With DFT (r2SCAN), we obtain for Sr$_{2}$Pd$_{2}$Al in Fdd2 a bulk modulus of 54 GPa.
With r²SCAN+U+rVV10, we obtain for W$_{2}$NCl$_{8}$ in P$\bar{1}$ a bulk modulus of 15 GPa.
Calculations on BaBi$_{6}$O$_{4}$(PO$_{4}$)$_{4}$ in P$\bar{1}$ with DFT (r2SCAN) yield a bulk modulus of 63 GPa.
With DFT (r2SCAN), we obtain for Y$_{2}$PdAl$_{6}$Si$_{4}$ in R$\bar{3}$m a bulk modulus of 90 GPa.
With DFT (r2SCAN), we obtain for Y$_{8}$NiAl$_{3}$ in P6$_{3}$mc a bulk modulus of 55 GPa.
Calculations on Ca2Zr2BiSb in P4mm with r²SCAN+rVV10 yield a bulk modulus of 63 GPa.
With DFT (r2SCAN), we obtain for Ca$_{2}$Rh$_{3}$Ge in R$\bar{3}$m a bulk modulus of 124 GPa.
Calculations on Y4Pd12Al in Im-3m with DFT (r2SCAN) yield a bulk modulus of 138 GPa.
With DFT (r2SCAN), we obtain for Ti4Fe2Ga5 in P2/m a bulk modulus of 117 GPa.
Calculations on Y$_{2}$AsO in R$\bar{3}$m with DFT (r2SCAN) yield a bulk modulus of 106 GPa.
With DFT (r2SCAN), we obtain for ScRuIrSi in F$\bar{4}$3m a bulk modulus of 231 GPa.
With r²SCAN+rVV10, we obtain for Sn6As2Te3Se in C2/m a bulk modulus of 56 GPa.
With DFT (r2SCAN), we obtain for Hf$_{2}$TiZn in P4/mmm a bulk modulus of 112 GPa.
With r²SCAN+rVV10, we obtain for CsAgBr$_{2}$ in P4/nmm a bulk modulus of 20 GPa.
With DFT (r2SCAN), we obtain for AgNO$_{3}$ in Pbca a bulk modulus of 35 GPa. Experiment gives it a bulk modulus of 28.8 GPa.
Calculations on WPd$_{2}$Cu in P4/mmm with DFT (r2SCAN) yield a bulk modulus of 214 GPa.
Calculations on Cr$_{4}$Mn in C2/m with DFT (r2SCAN) yield a bulk modulus of 90 GPa.
With DFT (r2SCAN), we obtain for Ru5Rh in Cm a bulk modulus of 330 GPa.
With r²SCAN+rVV10, we obtain for KTl$_{2}$VSe$_{4}$ in I$\bar{4}$2m a bulk modulus of 25 GPa.
With DFT (r2SCAN), we obtain for Zr4ON in C2/c a bulk modulus of 155 GPa.
Calculations on Ag$_{3}$HfS$_{4}$ in P$\bar{4}$3m with r²SCAN+rVV10 yield a bulk modulus of 27 GPa.
Calculations on Mg$_{6}$ZnGa$_{2}$ in C2/m with DFT (r2SCAN) yield a bulk modulus of 48 GPa.
With r²SCAN+rVV10, we obtain for ordered Sr$_{0.75}$Ca$_{0.25}$Se in P4/mmm a bulk modulus of 48 GPa.
With DFT (r2SCAN), we obtain for Co$_{3}$C in Pnma a bulk modulus of 248 GPa. In the lab, it shows a bulk modulus of 237 GPa (synchrotron XRD in a diamond anvil cell).
With DFT (r2SCAN), we obtain for W$_{3}$Mn$_{20}$C$_{6}$ in R$\bar{3}$m a bulk modulus of 143 GPa.
Calculations on C$_{20}$H$_{18}$I$_{4}$N$_{4}$O$_{2}$ in P$\bar{1}$ with r²SCAN+rVV10 yield a bulk modulus of 18 GPa.
With DFT (r2SCAN), we obtain for Ca$_{2}$TiSnSi$_{2}$O$_{10}$ in P$\bar{1}$ a bulk modulus of 128 GPa.
With DFT (r2SCAN), we obtain for Na$_{2}$PtH$_{4}$ in I4/mmm a bulk modulus of 26 GPa.
With r²SCAN+rVV10, we obtain for InTe in R$\bar{3}$m a bulk modulus of 23 GPa. In experiments on InTe (I4/mcm), the bulk modulus is 28.7 GPa (high-pressure diffraction).
Calculations on YSe$_{2}$S in Cmcm with r²SCAN+rVV10 yield a bulk modulus of 60 GPa.
With DFT (r2SCAN), we obtain for ordered FeAs$_{0.5}$P$_{1.5}$ in Pm a bulk modulus of 177 GPa.
Calculations on parawollastonite (CaSiO$_{3}$) in P2$_{1}$/c with DFT (r2SCAN) yield a bulk modulus of 103 GPa. Experimentally, CaSiO3 (cubic perovskite, Pm-3m) has a bulk modulus of 236 GPa (300 K, isothermal, compression).